Calculated properties

HSE06 predicts that BiSbSi2O7 (C2) has a V/N of 13.6 A^3/atom.

PBEsol predicts that Mo12Co3Ir (Fm-3) has a V/N of 14.3 A^3/atom.

PBEsol predicts that Cs3KAc4Cl16 (R-3m) has a V/N of 32.5 A^3/atom.

PBEsol gives La2TiN2S2 (I4/mmm) a V/N of 17.0 A^3/atom.

r²SCAN predicts that FeRh4ZnPb2 (P4/mmm) has a V/N of 15.7 A^3/atom.

PET-OMat-S (machine-learned potential) gives ScZrNi4Ga2 (Amm2) a V/N of 14.6 A^3/atom.

PBEsol predicts that Au4ZnGe (Fddd) has a V/N of 17.4 A^3/atom.

PET-OMAD-S (machine-learned potential) gives AlN (Fm-3m) a V/N of 8.3 A^3/atom. In the lab, AlN (P63mc) shows a volume of 10.43 Å³/atom (diffraction).

HSE06 gives CsLaTe2 (R-3m) a V/N of 43.6 A^3/atom.

PBEsol predicts that TaSn2 (P6422) has a V/N of 20.2 A^3/atom. In the lab, TaSn2 (Fddd) shows a volume of 22.04 Å³/atom (diffraction).

PET-OMat-S (machine-learned potential) gives MgPd2Zn (P4/mmm) a V/N of 15.2 A^3/atom.

PBEsol gives CuAl2-type AgIn2 a V/N of 21.8 A^3/atom. Measurements on it find a volume of 22.17 Å³/atom (diffraction).